Compound, Symmetry, System, Method, Remark, Volume [Å³ per atom], observed
Ba1 Cd1 O2, P4/nmm, -, DFT-LDA, -, 17, Ba1 Cd1 O2 (Pnma): volume = 16.86 Å³/atom (diffraction)
Sr2CuO2Cl2, I4/mmm, +2% uniaxial strain along [110], PET-OMat-S (machine-learned potential), -, 18, unstrained Sr2CuO2Cl2 (I4/mmm): volume = 17.63 Å³/atom (diffraction)
Sn1 Ti3, Pm-3m, "biaxial ε_∥ = +1.6%, (001) plane", r2SCAN+SOC, -, 18, -
Li3 P1 Se4, Pmn2_1, -, r²SCAN, -, 23, -
Ag1 Mg5 Rh1, P4/mmm, -, r²SCAN, -, 20, -
Fe1 Mo1 P2 Sr1, I-4m2, -, PET-OMat-S (machine-learned potential), -, 19, -
As1 Sc5 Te4, Immm, -, SCAN+rVV10, -, 24, -
NbMn4Co, F-43m, -, GAM, doubtful, 13, -
Fe1 In1 La2, P4/mmm, -, PET-OMat-S (machine-learned potential), doubtful: it relaxed to a cell whose proportions differ from the given one's by over 8%, 27, -
CoNi4Fe3, I4/mmm, -, EAM (force field), -, 11, -
Co4 In1 Sc5, P4/mmm, -, GGA-PBEsol, -, 16, -
Al5 As2 Ga1 P4, Cm, "biaxial ε_∥ = -2%, (001) plane", GFN1-xTB (tight binding), -, 21, -
HgZnSSe, R3m, +3% biaxial strain in the (0001) plane, DFT-LDA, -, 24, -
Li1 Ni4 Sb2, R-3m, -, HISS, doubtful: it relaxed to a cell whose proportions differ from the given one's by over 8%, 15, -
ordered Hg0.4Cd0.6S0.6Te0.4, R3m, -, PET-OMAD-S (machine-learned potential), -, 28, -
ordered HgS0.25Se0.5Te0.25, Pmm2, pressurized to 2 GPa, GGA-PBEsol, -, 28, -
Bi2 Hf1 O6 Pb1, R3, -, r²SCAN, -, 16, -
ordered Ga0.375Al0.625As0.375Sb0.625, R3m, -, vdW-DF2, -, 30, -
In8 Ir1 La2, P4/mmm, +1% uniaxial strain parallel to [110], PET-MAD-S 1.6 (machine-learned potential), -, 25, "unstrained In8 Ir1 La2 (P4/mmm): volume = 24.79 Å³/atom (293 K, diffraction)"
Ba2Al3GaO8, P3, -, HSE, -, 15, -
Ca1 Cu6 Gd1 La1, P6/mmm, -, PET-OMat-S (machine-learned potential), -, 20, -
ordered Hf0.25Ti0.75Si0.5Ge0.5, Pm, +0.5% uniaxial strain parallel to [001], PET-MAD-S 1.6 (machine-learned potential), -, 16, -
Sn1 Te4 Y2, Cm, pressurized to 2 GPa, PET-OMat-S (machine-learned potential), -, 33, -
F6 In1 Tl1, R-3, -, PET-MAD-S 1.6 (machine-learned potential), -, 15, -
ordered Cd0.6Zn0.4Se0.6Te0.2S0.2, Cm, -, HSE, -, 27, -
Mn4 Si1 V3, R-3m, -2% uniaxial strain parallel to [1-100], PET-OMat-S (machine-learned potential), -, 12, -
Al1 Pt2 Y1, P6_3/mmc, -, BLYP, -, 20, -
ordered Cs0.75K0.25F, R3m, -, GGA-PBEsol, -, 25, -
Co5 Sb5 V4, I-4, -, r²SCAN, -, 17, -
As1 In5 Sb2 Sn1 Te1, P1, "biaxial ε_∥ = +2%, (001) plane", PET-OMat-S+D3(BJ) (machine-learned potential), -, 35, -
ordered Zn0.4Cd0.6Se0.1S0.1Te0.8, P1, "biaxial ε_∥ = +0.5%, (001) plane", MACE-MPA-0 (machine-learned potential), -, 32, -
zircon-type LuVO4, I41/amd, -, r²SCAN, -, 13, "volume = 12.80 Å³/atom (298 K, diffraction)"